Simulation summary

| crystal | space group | case | functional | remark | result | measured |
|---|---|---|---|---|---|---|
| zinc-blende ZnS | F-43m, No. 216 | +1.6% biaxial strain parallel to (001), zero out-of-plane strain | revPBE+D3(BJ) | - | harmonic mean of the directional hole effective masses 0.371 m_e | unstrained ZnS (zincblende, F-43m): hole mass = 0.59 m_e (300 K) |
| Ca2SrNSb | P4/mmm, No. 123 | - | LAK | - | harmonic mean of the directional hole effective masses 0.212 m_e | - |
| ZrO2 | P42/nmc | +3% uniaxial strain along [110] | mBJ | doubtful | harmonic mean of the directional hole effective masses 1.553 m_e | - |
| InP | - | uniaxial [001] strain of -1.5% | GLLB-SC | - | harmonic mean of the directional hole effective masses 0.178 m_e | unstrained InP (F-43m): hole mass = 0.64 m_e (weighted average) |
| GaAl2P3 | I-4m2 | +1.6% uniaxial strain along [001], other dimensions held | DFT-LDA | - | harmonic mean of the directional hole effective masses 0.299 m_e; ΔE vs. the undeformed cell 2.131 meV atom⁻¹; σ_uniaxial (tensile > 0) 2.126 GPa | - |
| ordered In0.5Al0.5N | R3m, No. 160 | (0001) in-plane biaxial strain of -1.6% | GGA-PBEsol | - | harmonic mean of the directional hole effective masses 0.337 m_e; ΔE vs. the undeformed cell 7.300 meV atom⁻¹; mean in-plane stress σ∥ (positive = tensile) -5.641 GPa | - |
| rock-salt KBr | Fm-3m | - | PBE+D3 | - | harmonic mean of the directional hole effective masses 1.348 m_e | - |
| AlGa2N3 | P3m1, No. 156 | +3% biaxial strain parallel to (0001), zero out-of-plane strain | r²SCAN | - | harmonic mean of the directional hole effective masses 0.439 m_e; ΔE vs. the undeformed cell 29.64 meV atom⁻¹; mean in-plane stress σ∥ (positive = tensile) 13.61 GPa | - |
| AlBaGeH | P3m1, No. 156 | - | GGA-PBE | doubtful | harmonic mean of the directional hole effective masses 0.613 m_e | - |
| YKSe2 | R-3m, No. 166 | with the lattice vectors of KYS2 | GGA-PBEsol | - | harmonic mean of the directional hole effective masses 0.378 m_e | - |
| AlSb | - | +5.4% [001]/[110] shear strain | PW91 | - | harmonic mean of the directional hole effective masses 0.182 m_e | unstrained AlSb (zincblende, F-43m): hole mass = 0.4 m_e (300 K) |
| CuAu-ordered Ga2AsP | P-4m2 | - | GGA-PBEsol | - | harmonic mean of the directional hole effective masses 0.142 m_e; VRH shear modulus G 48.09 GPa; Hill Young's modulus EH 119.4 GPa; maximum zone-centre vibrational frequency of the computational cell 343.5 1/cm; mixing enthalpy with respect to F-43m GaAs and F-43m GaP 8.334 meV atom⁻¹; Hill-averaged Poisson ratio 0.241 | - |
| B1 CsF | - | under an applied pressure of 4 GPa | GGA-PBEsol | - | harmonic mean of the directional hole effective masses 1.486 m_e | - |
| ordered Ga0.5Al0.5P | P-4m2, No. 115 | - | BLYP | - | harmonic mean of the directional hole effective masses 0.282 m_e | - |
| perovskite TaKO3 | - | under an applied pressure of 10 GPa | GGA-PBE | doubtful | harmonic mean of the directional hole effective masses 1.368 m_e | - |
| Cs4H3F | Pm-3m, No. 221 | - | GGA-PBEsol | - | harmonic mean of the directional hole effective masses 0.568 m_e; VRH shear modulus G 8.56 GPa; Hill Young's modulus EH 21.16 GPa; maximum zone-centre vibrational frequency of the computational cell 506.6 1/cm; mixing enthalpy with respect to Fm-3m CsF and Fm-3m CsH 5.087 meV atom⁻¹; Hill-averaged Poisson ratio 0.235 | - |
| zinc-blende Si0.5Ge0.5 | - | (001) in-plane biaxial strain of -1% | DFT-LDA | - | harmonic mean of the directional hole effective masses 0.167 m_e; ΔE vs. the undeformed cell 2.148 meV atom⁻¹; mean in-plane stress σ∥ (positive = tensile) -1.698 GPa | - |
| B2PSb | R3m, No. 160 | uniaxial [0001] strain of -3% | PBE+D3 | - | harmonic mean of the directional hole effective masses 0.255 m_e; ΔE vs. the undeformed cell 13.34 meV atom⁻¹; σ_uniaxial (tensile > 0) -9.721 GPa | - |
| ordered KO3Br0.5Cl0.5 | R3m, No. 160 | - | DFT-LDA | - | harmonic mean of the directional hole effective masses 1.530 m_e | - |
| B2NP | Amm2, No. 38 | - | GFN1-xTB (tight binding) | doubtful | harmonic mean of the directional hole effective masses 0.399 m_e | - |
| Mg2CaSb2 | P-3m1, No. 164 | - | WC | - | harmonic mean of the directional hole effective masses 0.210 m_e | - |
| rock-salt RbCl | - | - | GGA-PBE | - | harmonic mean of the directional hole effective masses 1.894 m_e; VRH shear modulus G 7.64 GPa; Hill Young's modulus EH 19.44 GPa; stiffness matrix element C11 31.79 GPa; stiffness matrix element C12 5.41 GPa | shear modulus = 7.63 GPa, Young's modulus = 21 GPa (cubic, polycrystal, 293 K), C11 = 36.34 GPa (NaCl structure, single crystal, 298 K, adiabatic, ultrasonic), C12 = 6.2 GPa (rock salt, single crystal) |
| InAl3P4 | P-4m2 | - | DFT-LDA | - | harmonic mean of the directional hole effective masses 0.302 m_e | - |
| InYN2 | P3m1, No. 156 | - | GGA-PBEsol | doubtful | harmonic mean of the directional hole effective masses 1.687 m_e | - |